compound	space group	system	theory	remark	result	experiment
tetragonal WSi2	I4/mmm	substitutional niobium on the tungsten site (NbW), under +2% of biaxial strain in the (001) plane, 1 in 9	DFT (PBEsol)	-	unit-cell edge length a 3.266 Å; unit-cell parameter c 7.809 Å; mean dopant–neighbour distance over the 10 closest atoms 2.649 Å; relative change in volume per atom 0.518 %	-
Sc4InN5	I4/mmm	-	DFT (PBEsol)	without LO-TO splitting	highest-frequency Γ mode without LO–TO splitting 630 1/cm	-
MnSiO4	Cmmm	neutral manganese vacancy defect (VMn), 36-atom cell, from the pure elements	DFT-LDA	doubtful: it includes the strain energy of another functional's geometry	E_f 8.83 eV	-
Cd2SeS(100) surface	Pmn21	4.3 Å film	revTPSS	doubtful: it includes the strain energy of another functional's geometry	surface formation energy 0.26 J m-2	-
CdCl2	P-4m2	atomically thin sheet, 5 layers	PBE+D3(BJ)	-	me* 0.39 mₑ	-
TiAl3-type Pd3In	I4/mmm	(100) surface, 8.2 Å film	DFT (PBEsol)	-	work function φ 4.74 eV	-
Hf3ZrO8	P-4m2	-	mBJ	-	computed maximum gap around the Fermi energy 5.527 eV; computed gap between the highest occupied and lowest unoccupied levels 5.527 eV	-
Li4SrN2	I41/amd	-	MACE-MPA-0+D3(BJ) (machine-learned potential)	-	V/N 13.2 Å^3/atom	-
MoSTe	Cm	-	rVV10	-	computed band gap 0.74 eV	-
rhombohedral GeTe	-	neutral germanium vacancy defect (VGe), 32-atom cell	r2SCAN meta-GGA	doubtful	computed maximum gap around the Fermi energy 0.771 eV; computed gap between the highest occupied and lowest unoccupied levels 0.000 eV	undoped GeTe (R3m): optical gap = 0.5 eV
Cs2SnBrI5	I4mm	Sb substituting for Sn, 1 in 4	DFT (PBEsol)	doubtful: the moment doesn't fit the electron count, so bands are partly filled on this k-mesh	cell spin magnetic moment 0.737 μ_B; maximum site-projected spin moment 0.088 μ_B	-
B19 MoIr(100) surface	Pmma	11.1 Å film	r2SCAN meta-GGA	doubtful: it includes the strain energy of another functional's geometry	surface formation energy 2.69 J m-2	-
InS	P63/mmc	atomically thin sheet, 1 layer	PBE0@PBE	-	electron affinity 3.90 eV	-
Mo3ReS8	Pmm2	-	GFN1-xTB (tight binding)	doubtful: it relaxed to a cell whose proportions differ from the given one's by over 8%	density of states N(E) averaged over approximately EF ± 0.4 eV 0.229 states/eV per atom; GH 19.70 GPa; Hill-averaged Young's modulus 52.45 GPa	-
NaTaO3	Cmcm	-	CHGNet 0.3.0 (machine-learned potential)	-	V/N 17.2 Å^3/atom	NaTaO3 (Pnma): volume = 12.54 Å³/atom (diffraction)
θ-TaN(11-20) surface	P-6m2	7.4 Å film	DFT (PBE)	-	mean nearest-neighbour distance 2.151 Å; film thickness measured between the outermost atomic centers 5.717 Å; smallest interatomic separation 2.063 Å	-
InAlO3(11-20) surface	R3m	8.1 Å film	DFT-LDA	-	VBM depth below vacuum 6.77 eV	-
demicheleite-(Cl) (BiSCl)	-	neutral chlorine vacancy defect (VCl), 24-atom cell	revPBE+D3(BJ)	doubtful	cell spin magnetic moment 0.333 μ_B; maximum site-projected spin moment 0.045 μ_B	-
β-Si3N4	P63/m	-	DFT (PBEsol)	-	computed band gap 4.17 eV	Si3N4 (amorphous): band gap = 5.0 eV (stoichiometric)
Ba4HfTiZr2O12	I4/mmm	-	DFT (PBEsol)	-	V/N 14.0 Å^3/atom	-
GeSiN2O	P21	-	HSE06@PBE	-	computed lowest direct band-gap energy E_dir 5.401 eV	-
BaTiO3	Pm	under -1% of biaxial strain in the (001) plane	B3LYP	-	computed maximum gap around the Fermi energy 3.637 eV; computed gap between the highest occupied and lowest unoccupied levels 3.637 eV	BaTiO3 (P4mm): band gap = 3.3 eV (n-type)
Zr3Ta2C5	C2/m	W substituting for Zr (site 2 of 2), 1 in 9	DFT (PBE)	-	density of states N(E) averaged over approximately EF ± 0.4 eV 0.270 states/eV per atom	-
WMoS2Se2	Cm	sheet, 1 layer	PBE+D3(BJ)	-	cleaving energy 0.55 J m-2	-